DFT results

Task: estimate the GFN1-xTB (tight binding) result for monoclinic GaAl<sub>2</sub>In<sub>2</sub>P<sub>5</sub> (C2, No. 5) (remark: without LO-TO splitting).
Answer: highest Γ-point phonon frequency 400 cm⁻¹

Q: What does PBEsol give for fluorite-type nickel disilicide (applied [001]–[110] shear of +1.8%) (remark: without LO-TO splitting)?
A: The highest Γ-point phonon frequency is 337 cm⁻¹.

Task: estimate the PBE result for TeO2 (P43212) (-0.8% biaxial strain in the (001) plane) (remark: without LO-TO splitting).
Answer: highest Γ-point phonon frequency 728 cm⁻¹
In experiments on unstrained TeO2 (alpha-TeO2 tetragonal, P41212), the highest zone-centre phonon is 784 cm⁻¹ (single crystal, polarized Raman).

Q: What does SevenNet-l3i5 (machine-learned potential) give for tetragonal Ag<sub>2</sub>Ca<sub>3</sub> (P4/mbm, No. 127) (remark: without LO-TO splitting)?
A: The highest Γ-point phonon frequency is 172 cm⁻¹.

Q: What does PET-OMat-S (machine-learned potential) give for monoclinic SnSi<sub>7</sub> (Pm, No. 6) (under biaxial strain of -0.75% in the (100) plane) (remark: without LO-TO splitting)?
A: The highest Γ-point phonon frequency is 493 cm⁻¹.

Task: estimate the GFN1-xTB (tight binding) result for cubic In<sub>4</sub>PAs<sub>3</sub> (P-43m, No. 215) (under uniaxial strain of -0.8% in the [111] direction) (remark: without LO-TO splitting).
Answer: highest Γ-point phonon frequency 325 cm⁻¹

Task: estimate the PBE result for orthorhombic hafnium silicate (Cmmm, No. 65) (remark: without LO-TO splitting).
Answer: highest Γ-point phonon frequency 832 cm⁻¹
Experiment gives HfSiO4 (I41/amd) a highest zone-centre phonon of 1022 cm⁻¹ (powder, Raman spectroscopy).

Task: estimate the PBEsol+D3(BJ) result for NaICl2 (R-3m) (remark: without LO-TO splitting).
Answer: highest Γ-point phonon frequency 265 cm⁻¹

Q: What does PET-OMat-S (machine-learned potential) give for rhombohedral Ti<sub>2</sub>Hf<sub>2</sub>N<sub>3</sub> (R3m, No. 160) (remark: without LO-TO splitting)?
A: The highest Γ-point phonon frequency is 593 cm⁻¹.

Task: estimate the PBEsol result for luzonite Ga<sub>3</sub>AlAs<sub>4</sub> (P-43m, No. 215) (remark: without LO-TO splitting).
Answer: highest Γ-point phonon frequency 354 cm⁻¹

Task: estimate the SevenNet-l3i5 (machine-learned potential) result for monoclinic NiPt<sub>5</sub>Ge<sub>2</sub>Si<sub>2</sub> (Cm, No. 8) (remark: without LO-TO splitting).
Answer: highest Γ-point phonon frequency 391 cm⁻¹

Task: estimate the PET-OMat-S (machine-learned potential) result for B2NAs (P3m1) (on the lattice of B2NP) (remark: without LO-TO splitting).
Answer: highest Γ-point phonon frequency 1000 cm⁻¹

Task: estimate the MACE-MPA-0+D3(BJ) (machine-learned potential) result for monoclinic ScLaSi<sub>2</sub>O<sub>7</sub> (C2, No. 5) (remark: without LO-TO splitting).
Answer: highest Γ-point phonon frequency 949 cm⁻¹

Q: What does PET-OMAD-S (machine-learned potential) give for InAl3As4 (P-4m2) (on the lattice of GaAl3As4) (remark: without LO-TO splitting)?
A: The highest Γ-point phonon frequency is 391 cm⁻¹.

Task: estimate the r2SCAN result for B2 nickel monoaluminide (remark: without LO-TO splitting).
Answer: highest Γ-point phonon frequency 311 cm⁻¹

Q: What does Stillinger-Weber (force field) give for trigonal Hg<sub>6</sub>S<sub>5</sub>Se (P3m1, No. 156) (remark: without LO-TO splitting)?
A: The highest Γ-point phonon frequency is 347 cm⁻¹.

Task: estimate the rigid-ion Morse (force field) result for tetragonal rutile tin dioxide (under biaxial strain of +1.2% in the (110) plane) (remark: without LO-TO splitting).
Answer: highest Γ-point phonon frequency 838 cm⁻¹
In experiments on unstrained SnO2 (rutile, P42/mnm), the highest zone-centre phonon is 779.5 cm⁻¹ (powder, 80 K, Raman spectroscopy).

Task: estimate the EAM (force field) result for trigonal AlPtCo (P3m1, No. 156) (remark: doubtful: it relaxed to a cell whose proportions differ from the given one's by over 8%; without LO-TO splitting).
Answer: highest Γ-point phonon frequency 294 cm⁻¹

Task: estimate the PBEsol result for cubic SrSnO3 (Pm-3m) (remark: without LO-TO splitting).
Answer: highest Γ-point phonon frequency 691 cm⁻¹

Q: What does MACE-MPA-0 (machine-learned potential) give for monoclinic Sn<sub>3</sub>Se<sub>2</sub>O<sub>4</sub> (C2, No. 5) (remark: without LO-TO splitting)?
A: The highest Γ-point phonon frequency is 742 cm⁻¹.

Q: What does PBEsol give for chalcopyrite BeGeP<sub>2</sub> (remark: without LO-TO splitting)?
A: The highest Γ-point phonon frequency is 617 cm⁻¹.

Task: estimate the PBEsol result for tetragonal PNbS<sub>4</sub> (I-4, No. 82) (under biaxial strain of +1% in the (001) plane) (remark: without LO-TO splitting).
Answer: highest Γ-point phonon frequency 436 cm⁻¹

Task: estimate the PET-OMAD-S (machine-learned potential) result for wurtzite GaSb (P63mc) (remark: without LO-TO splitting).
Answer: highest Γ-point phonon frequency 214 cm⁻¹
Experiment gives GaSb (F-43m) a highest zone-centre phonon of 226 cm⁻¹ (by Raman scattering, on a bulk sample).

Task: estimate the PBE result for Na3LiI4 (R-3m) (remark: without LO-TO splitting).
Answer: highest Γ-point phonon frequency 238 cm⁻¹

Task: estimate the MACE-MPA-0 (machine-learned potential) result for tetragonal NiAu<sub>2</sub>Fe (P4/mmm, No. 123) (remark: not the ground state; without LO-TO splitting).
Answer: highest Γ-point phonon frequency 192 cm⁻¹

Q: What does PBEsol give for tetragonal Ag<sub>2</sub>SrSi<sub>2</sub> (I4/mmm, No. 139) (under biaxial strain of +2% in the (001) plane) (remark: without LO-TO splitting)?
A: The highest Γ-point phonon frequency is 393 cm⁻¹.

Q: What does PET-OMAD-S (machine-learned potential) give for orthorhombic Sn<sub>8</sub>SiC (Imm2, No. 44) (remark: without LO-TO splitting)?
A: The highest Γ-point phonon frequency is 385 cm⁻¹.

Q: What does PET-OMat-S (machine-learned potential) give for cubic ZnNiPdCu (F-43m, No. 216) (remark: without LO-TO splitting)?
A: The highest Γ-point phonon frequency is 223 cm⁻¹.

Q: What does PBEsol give for a sheet of InSbTe3 (remark: without LO-TO splitting)?
A: The highest Γ-point phonon frequency is 171 cm⁻¹.

Q: What does PBE give for trigonal Ca<sub>2</sub>HgCdS<sub>4</sub> (P3m1, No. 156) (remark: without LO-TO splitting)?
A: The highest Γ-point phonon frequency is 313 cm⁻¹.

Task: estimate the r2SCAN+D3(BJ) result for CdI2-type platinum diselenide (under biaxial strain of +3% in the (0001) plane) (remark: without LO-TO splitting).
Answer: highest Γ-point phonon frequency 219 cm⁻¹

Task: estimate the PET-OMat-S (machine-learned potential) result for hexagonal ZnLi<sub>2</sub> (P6/mmm, No. 191) (remark: without LO-TO splitting).
Answer: highest Γ-point phonon frequency 390 cm⁻¹